DFT results

When K2PdH6 (#225) is calculated with PET-MAD-S 1.6 (machine-learned potential), the volume is 15 Å³ per atom.

When a neutral N antisite on the C site (site 2 of 2) in thallium carbodiimide (#2) (30-atom supercell, elemental reference states) is calculated with DFT (PBEsol), the E_form is 1.7 eV.

When ordered Sn1.5Si0.5C (#1) is calculated with HSE06 hybrid DFT, the calculated E_gap is 0.0 eV.

When the (110) facet of Zr4CoGa (#124) (9.2 Å slab) is calculated with r²SCAN+rVV10 (remark: doubtful: it includes the strain energy of another functional's geometry), the surface energy σ is 2.0 J/m2.

When a neutral Zn vacancy (site 2 of 6) in Zn2SSe (Cm) (24-atom cell) is calculated with HSE06 hybrid DFT (remark: doubtful: the moment doesn't fit the electron count, so bands are partly filled on this k-mesh), the calculated largest gap near EF is 2.144 eV, the calculated energy of the lowest unoccupied state relative to the highest occupied state is 0.000 eV, the total spin moment per cell is 1 μ_B and the maximum atom-resolved spin moment is 0.256 μ_B.

We ran r²SCAN+SOC on a substitutional Y impurity at the Hf site in HfCuGe2 (#129) (site fraction 1/8) and found that its density of states within about 0.4 eV of the Fermi energy is 0.365 states/eV per atom.

We ran LDA (VWN) on Cu3Au-type PdCu3 and found that its density of states within about 0.4 eV of the Fermi energy is 0.398 states/eV per atom.

We ran r²SCAN+rVV10 on a substitutional Se impurity at the P site in wurtzite-derived Mg2PN3 (site fraction 1/6) and found that its substitutional energy is 7.0 eV.

When a sheet of Sn3TeSeS4 is calculated with r2SCAN meta-GGA, the formation energy per atom is -0.4 eV atom⁻¹.

When the (100) facet of Cd2ZnTe3 (#5) (20.2 Å slab) is calculated with HSE06 hybrid DFT, the E_vac − E_VBM is 5.7 eV.

We ran r²SCAN+SOC on the (110) facet of MgZr2Pt (#99) (7.0 Å slab) and found that its WF is 3.8 eV.

We ran PET-MAD-S 1.6 (machine-learned potential) on La2RuSi (R3m) and found that its min. optical phonon freq. at Γ (imag. as negative) is 62.10 1/cm.

We ran CAM-B3LYP on SnN2 (#205) and found that its calculated largest gap near EF is 5.372 eV and its calculated energy of the lowest unoccupied state relative to the highest occupied state is 5.372 eV.

We ran HSE06 hybrid DFT on the (101) facet of Ag9Cu (#83) (6.8 Å slab) (remark: doubtful: the k-mesh, or the interpolation on it, may be too coarse) and found that its density of states within about 0.2 eV of the Fermi energy is 0.227 states/eV per atom.

We ran r2SCAN meta-GGA on the (100) facet of K2MgGeS4 (#5) (3.5 Å slab) and found that its calculated Eg (direct) is 2.641 eV.

When MnNiSe2S2 (Cm) is calculated with GAM (remark: doubtful: it includes the strain energy of another functional's geometry), the formation energy per atom is 0.0 eV atom⁻¹.

We ran HSE06 hybrid DFT on the (010) facet of ordered In0.2Ga0.8As (#8) (4.1 Å slab) and found that its calculated E_gap is 2.2 eV. Experiment gives In0.2Ga0.8As (alloy, F-43m) a band gap of 1.13 eV (film, 300 K, direct; epitaxial single crystal on (100) GaAs, n = 1e17-1e18 cm-3, electroreflectance).

We ran r²SCAN+D3(BJ) on a sheet of Hf2SiAsTe2 (#115) (2-layer slab) and found that its density of states within about 0.2 eV of the Fermi energy is 0.206 states/eV per atom.

We ran SCAN on Bi2Sb2S2Te3Se (Cm) and found that its calculated E_gap is 0.6 eV.

When the (101) surface of HfTa5Mo4 (P4/mmm) (9.5 Å film) is calculated with HSE06 hybrid DFT (remark: doubtful: it includes the strain energy of another functional's geometry), the surface energy σ is 3.0 J/m2.

We ran HSE06 hybrid DFT on a substitutional Br impurity at the Cl site (site 1 of 4) in beta-copper(I) tetrachloroaluminate (site fraction 1/16) and found that its calculated largest gap near EF is 4.519 eV and its calculated energy of the lowest unoccupied state relative to the highest occupied state is 4.519 eV. When undoped CuAlCl4 (P-42c) is measured, the optical gap is 4.3 eV (powder, diffuse reflectance edge).

We ran r2SCAN meta-GGA on the (11-20) facet of Ga5NP3As (#160) (5.6 Å slab) and found that its E_vac − E_VBM is 5.4 eV.

We ran DFT (PBEsol) on Pt6Ga8Ge (#148) and found that its bulk modulus B0 is 152 GPa.

We ran HSE06 hybrid DFT on a neutral Ca antisite on the Ni site in CaNi2In2 (#139) (25-atom supercell, elemental reference states) (remark: doubtful: it includes the strain energy of another functional's geometry) and found that its E_form is 1.1 eV.